Calculated properties

Si5GeSn4 (R3m) (at 1 GPa) was studied in PBEsol, where its electronic DOS in a window of about ±0.2 eV centered on the Fermi energy equals 0.030 states/eV per atom. CaAl2Si2O8 (P-3) was studied in evGW0@r²SCAN, where its calculated VBM–CBM gap equals 8.38 eV. Within revPBE0, GeSiO4 (Cmmm) is found to have a calculated direct band gap of 6.059 eV. Within HSE06, Mo2S3Te (P3m1) is found to have a calculated VBM–CBM gap of 0.00 eV. Within r2SCAN, HgSb2Se2Cl2 (C2/m) (biaxially strained by +2.4% in the (001) plane) is found to have an a-axis length of 15.20 Å, a lattice constant b of 4.065 Å, a c lattice constant of 7.156 Å, a density ρ of 5.280 g cm⁻³, an average nearest-neighbor distance ⟨d_NN⟩ of 2.794 Å and a shortest center-to-vertex distance in the Se coordination polyhedron of 2.637 Å. Within r²SCAN-L, WCu4Al3 (P4/mmm) is found to have a calculated VBM–CBM gap of 0.00 eV. PdWP2 (P63/mmc) was studied in HSE06 (remark: without LO-TO splitting), where its highest phonon wavenumber at q = 0 (without LO–TO splitting) equals 413 cm-1. Within PBEsol, Mo2Ru3Cu2Rh (Amm2) is found to have a Debye temperature Θ_D from the average sound velocity of 460.3 K. Within PET-OMat-S (machine-learned potential), Ta2WVC2 (Pm) is found to have a lowest zone-center optical phonon frequency (negative if imaginary) of 127.2 cm-1. In5As2Sb3 (R3m) was studied in MACE-MPA-0 (machine-learned potential), where its K_0 equals 44 GPa. Pt5Tl (Cmmm) was studied in HSE06, where its calculated VBM–CBM gap equals 0.00 eV. Within HSE06, MgHfO3 (R3c) is found to have a calculated VBM–CBM gap of 6.92 eV. Within HSE06, AgLuZn (P-62m) is found to have an atomic volume of 20.2 Å³ per atom. Within PET-OMat-S (machine-learned potential), Ag7Al (Fm-3m) is found to have a K_0 of 91 GPa. MgCd2ZnTe4 (P-42m) was studied in LDA (remark: doubtful: it includes the strain energy of another functional's geometry), where its formation energy equals -0.46 eV/atom. Within PET-MAD-S 1.6 (machine-learned potential), CsKYInCl6 (R3) is found to have a lowest zone-center optical phonon frequency (negative if imaginary) of 33.49 cm-1. Within r²SCAN+rVV10, ScNi2P2 (P-3m1) is found to have an atomic volume of 14.2 Å³ per atom. Within optB88-vdW, CaPd2Pb (Immm) is found to have an electronic DOS in a window of about ±0.4 eV centered on the Fermi energy of 0.504 states/eV per atom. Within LDA, SiO2 (Ama2) is found to have an atomic volume of 13.4 Å³ per atom. Experiment gives SiO2 (P3221) a volume of 12.56 Å³/atom (diffraction). Ag4Au4Se3S (Cm) was studied in HSE06, where its mean separation ⟨d⟩ between sulfur and its 4 closest neighbors equals 2.424 Å and its mean separation ⟨d⟩ between selenium and its 4 closest neighbors equals 2.525 Å. BaCuAgSnS3Se (P1) was studied in HSE06, where its calculated VBM–CBM gap equals 1.80 eV. Sn2Mo2SSe7 (P3m1) was studied in rMS-RPBEl, where its calculated VBM–CBM gap equals 0.00 eV. Fr2CaCl4 (I4/mmm) was studied in r2SCAN, where its density ρ equals 4.036 g cm⁻³, its average nearest-neighbor distance ⟨d_NN⟩ equals 2.955 Å, its a-axis length equals 5.409 Å, its c lattice constant equals 17.66 Å and its mean distance between the calcium site and the 6 closest atoms equals 2.713 Å. CdHg3ZnS5 (R3m) (1 GPa) was studied in r²SCAN+D3(BJ), where its atomic volume equals 23.8 Å³ per atom. Within vdW-DF-cx, TiAuZn2 (Fm-3m) is found to have an atomic volume of 14.9 Å³ per atom. RhPdCuAl (F-43m) (6 GPa) was studied in PET-MAD-S 1.6 (machine-learned potential), where its atomic volume equals 12.8 Å³ per atom. Within EAM (force field), PdAu3 (Imm2) is found to have an atomic volume of 16.4 Å³ per atom. HfAuZn2 (F-43m) was studied in HSE06, where its atomic volume equals 16.9 Å³ per atom. Within r2SCAN, Na2ZnO2 (I4/mmm) is found to have an electron effective mass m* of 0.53 m₀. Within WC, InSc2N3 (I-4m2) (on the lattice of InGa2N3) is found to have a calculated VBM–CBM gap of 1.99 eV. Sc6InN7 (Immm) was studied in PBEsol, where its electron effective mass m* equals 0.25 m₀. Mo2CoP (Amm2) was studied in SevenNet-0 (machine-learned potential) (remark: doubtful: it relaxed to a cell whose proportions differ from the given one's by over 8%; without LO-TO splitting), where its highest phonon wavenumber at q = 0 (without LO–TO splitting) equals 399 cm-1.